Computed values

TiAuIn (F-43m), on the lattice of HfAuIn by HSE → calculated E$_g$ (direct) 1.073 eV
SrCaNCl (R3m) by GLLB-SC → calculated E$_g$ (direct) 4.534 eV
BeIn$_2$SnAs$_2$P$_2$ (C2), at 1 gigapascals by HSE → calculated E$_g$ (direct) 1.339 eV
YBiSbInO$_6$ (R3), at 2 gigapascals by HSE → calculated E$_g$ (direct) 4.251 eV
selenium trioxide (SeO$_3$) (P2$_1$/c) by DD-PBE0+SOC → calculated E$_g$ (direct) 6.417 eV
SrAs$_2$O$_6$ (C2/m), cell parameters taken from SrV$_2$O$_6$ by TASK → calculated E$_g$ (direct) 3.585 eV
SnGe$_3$O$_4$ (Pm) by HSE → calculated E$_g$ (direct) 2.281 eV
Y3ScO6 (R-3), -2% uniaxial strain along [11-20] by HISS → calculated E$_g$ (direct) 6.992 eV
OsTeSe (Pmn2$_1$), cell parameters taken from FeTeSe by mTASK → calculated E$_g$ (direct) 1.476 eV
silver tungsten sulfide (Ag$_2$WS$_4$) (I$\bar{4}$2m), uniaxial [100] strain of +3% by DD-RSH-CAM → calculated E$_g$ (direct) 2.957 eV
antimony trioxide (Sb$_2$O$_3$) (P2$_1$/c) by HSE06+D3(BJ) → calculated E$_g$ (direct) 3.569 eV; vs experiment: Sb2O3 (Pccn): band gap 3.32 eV (powder, UV-Vis diffuse reflectance)
Ca$_3$Ga$_2$O$_6$ (I4/mmm), at 6 gigapascals by LDA (VWN) → calculated E$_g$ (direct) 2.708 eV
chalcopyrite AgGaS2 (I-42d), -4.5% biaxial strain in the (001) plane, other dimensions held by DD-r²SCANH → calculated E$_g$ (direct) 2.885 eV; vs experiment: unstrained AgGaS2 (I-42d): band gap 2.56 eV
MgCd2ZnSe4 (Pm) by HSE → calculated E$_g$ (direct) 2.085 eV
Ti2Pt2GeSi (R3m), -2% biaxial strain in the (0001) plane by DSH+SOC → calculated E$_g$ (direct) 1.929 eV
AuAlSSe (Pm) by r²SCAN+D3(BJ) → calculated E$_g$ (direct) 0.841 eV
NaGaGe (P63/mmc) by r²SCAN0 → calculated E$_g$ (direct) 1.669 eV
FrRbK$_2$OCl$_2$ (I4mm) by GGA-PBEsol → calculated E$_g$ (direct) 1.019 eV
aluminum monoxycarbide (Al$_2$CO) (P$\bar{4}$m2) by DFT-LDA → calculated E$_g$ (direct) 1.270 eV
Cs$_2$HfBr$_5$I (I4mm), uniaxial [110] strain of -1% by r²SCAN → calculated E$_g$ (direct) 3.140 eV
silicon phosphide (SiP) (P$\bar{3}$m1), +1% biaxial strain in (0001), no Poisson relaxation by r²SCAN50 → calculated E$_g$ (direct) 4.822 eV; vs experiment: unstrained SiP (Cmc21): band gap 1.71 eV
alpha-lead(II) oxide, (110)-plane biaxial strain: -1.5% by DFT-LDA → calculated E$_g$ (direct) 2.027 eV; vs experiment: unstrained PbO (P4/nmm): smallest direct gap 2.84 eV (300 K, optical absorption)
LaCuS$_2$ (P3m1), at 3 gigapascals by r²SCAN → calculated E$_g$ (direct) 2.179 eV
SnCd$_3$Te$_4$ (I$\bar{4}$2m) by LAK → calculated E$_g$ (direct) 1.657 eV